With LDA, we obtain for a Ga_Au center in Ba₃Au₂In₇ [R3̄m, #166] (dopant: Ga, 16.7%) an electronic density of states near the Fermi level (within about 0.4 eV) of 0.464 states/eV per atom. Calculations on TiTaNb [I4mm] with r²SCAN-L (remark: doubtful: it includes the strain energy of another functional's geometry) yield an E_form of 0.06 eV atom⁻¹. With r2SCAN, we obtain for Sn₂Ge₇Si₇ [Pm, #6] a unit-cell parameter a of 6.935 angstrom, a unit-cell edge length b of 3.994 angstrom and a cell parameter along the c axis of 13.22 angstrom. Calculations on a V_Pd (q = 0) center in YPd₃Se₄ [Pm3̄n, #223] (vs. pure elements, 32 atoms/cell) with r2SCAN yield an E_f of 0.39 eV. With HSE06, we obtain for Zr₅S₂ [C2/c, #15] (remark: doubtful: it includes the strain energy of another functional's geometry) an E_form of -1.02 eV atom⁻¹. Calculations on the (001) face of Ta₄Pd [Fmmm, #69] (thickness t = 11.1 Å) with PBEsol yield an electron work function of 4.97 eV. With r²SCAN+SOC, we obtain for the (112̄0) face of ZrPtGe [P6₃mc, #186] (thickness t = 8.6 Å) an electron work function of 4.52 eV. With r2SCAN, we obtain for the (112̄0) face of CsO₃Br [R3m, #160] (thickness t = 12.9 Å) a conduction band minimum below the vacuum level of 2.15 eV. With AFQMC, we obtain for Mg₂C [Fm3̄m, #225] a crystal binding energy relative to isolated atoms of 3.403 eV atom⁻¹. Calculations on a neutral H interstitial in NbWMo14 [P4/mmm] (32-atom cell, from the pure elements) with MACE-MPA-0 (machine-learned potential) yield an E_f of 0.40 eV. Calculations on a S_I center in AuI [Cmcm, #63] (substitution level 1/16) with rVV10 yield a substitutional energy of 1.07 eV. Calculations on Sc5GaN6 [Pmmm] with r2SCAN yield a unit-cell parameter a of 3.151 angstrom, a unit-cell edge length b of 4.486 angstrom and a cell parameter along the c axis of 9.406 angstrom. With r2SCAN, we obtain for a two-dimensional crystal of CrSeI [P2₁/m, #11] (2-layer) (remark: doubtful) an electron effective mass m* of 0.47 m0. With WC, we obtain for In₂AlGaSe₄ [P1, #1] a reciprocal of the direction-averaged inverse hole effective mass of 0.307 m0. Calculations on Ba2YO3F [P4/nmm] with r²SCAN+D3(BJ) yield a calculated E_gap of 3.87 eV. With LDA, we obtain for TiPd₂Zn₃ [P4mm, #99] (remark: doubtful: it includes the strain energy of another functional's geometry) an E_form of -0.42 eV atom⁻¹. With vdW-DF3-opt2, we obtain for Pb3O4 [P42/mbc] a calculated width of the largest electronic gap close to EF of 1.165 eV and a calculated occupied-unoccupied gap of 1.165 eV. Measurements on Pb3O4 (P42/mbc) find a band gap of 2.25 eV (red lead). With DD-PBE0, we obtain for a S_O center (1-fold site) in RbInMo₂O₈ [P3̄m1, #164] (substitution level 1/24) a calculated width of the largest electronic gap close to EF of 5.840 eV and a calculated occupied-unoccupied gap of 5.840 eV. Calculations on Cd₂ZnSe₂Te [Cm, #8] with HSE06 yield a calculated E_gap of 0.83 eV. With HSE06, we obtain for a Fᵢ (q = 0) center in CaBi₂RuO₆ [R3, #146] (calculated in a cell of 30 atoms) an electronic density of states near the Fermi level (within about 0.4 eV) of 0.013 states/eV per atom, a M_tot per cell of 7 μ_B and a maximum spin magnetic moment on a single atom of 1.731 μ_B. With HSE06, we obtain for CsNaTlBi [R3m, #160] a mean atomic volume of 41.9 Å^3/atom. With HSE06, we obtain for the (100) face of GaAlSb₂ [Pmn2₁, #31] (thickness t = 17.3 Å) a calculated minimum direct band gap of 1.561 eV. With PBEsol, we obtain for RuPdGa2 [Fm-3m] an E_form of -0.47 eV atom⁻¹. With rVV10, we obtain for a P_Te center (site 2 of 2) in InGa₂TeSe₂ [P3m1, #156] (substitution level 1/8) (remark: doubtful) a substitutional energy of 0.74 eV. Calculations on a Zr_La center (9-fold site) in La₄NiGa₃ [Pmm2, #25] (substitution level 1/16) with r2SCAN yield a unit-cell parameter a of 4.296 angstrom, a unit-cell edge length b of 4.542 angstrom, a cell parameter along the c axis of 10.62 angstrom, an average distance from the impurity site to the 9 nearest atoms of 3.088 angstrom and a volume change per atom of -2.086 %. With HSE06, we obtain for GeO₂ [C2/m, #12] a calculated minimum direct band gap of 4.444 eV. Experimentally, GeO2 (rutile, P42/mnm) has a band gap of 4.68 eV (10 K, optical absorption). Calculations on Ni substituting for Cu in Pd5Cu2Sb [Fmmm] (1 in 8) with r2SCAN yield an electronic density of states near the Fermi level (within about 0.4 eV) of 0.505 states/eV per atom, a spin polarization ratio near the Fermi energy of -12.06 %, a M_tot per cell of 1.629 μ_B and a maximum spin magnetic moment on a single atom of 1.198 μ_B. Calculations on a film with its surfaces parallel to the (110) planes of Sc₂PtSn (thickness t ≈ 9 Å (ordered-cell indices), Y substitution at the outermost Sc sites) with MS-B86bl yield an electronic density of states near the Fermi level (within about 0.2 eV) of 0.322 states/eV per atom. With HSE06, we obtain for the (100) face of VBiO₃ [Pnma, #62] (thickness t = 8.4 Å) a calculated E_gap of 1.92 eV. Calculations on SrPbTi₂O₆ [P1̄, #2] with HSE06 yield a calculated width of the largest electronic gap close to EF of 3.950 eV and a calculated occupied-unoccupied gap of 3.950 eV. Experimentally, Pb0.5Sr0.5TiO3 (alloy) has an optical gap of 3.55 eV (film). Calculations on a Pd_Pt center in filled skutterudite BaPt₄Ge₁₂ (substitution level 1/8) with r2SCAN yield an electronic density of states near the Fermi level (within about 0.4 eV) of 0.474 states/eV per atom. With PBEsol, we obtain for MgAg₂I₄ [I4̄2m, #121] a calculated E_gap of 2.18 eV.